4H-silicon carbide in P6<sub>3</sub>mc by HSEsol -> formation enthalpy -0.31 eV/atom [measured: formation enthalpy = -66.6 kJ/mol (4H)]
lanarkite-type dilead molybdate by HSE06 hybrid DFT -> calculated band gap 4.08 eV [measured: band gap = 4.25 eV (single crystal, optical absorption edge)]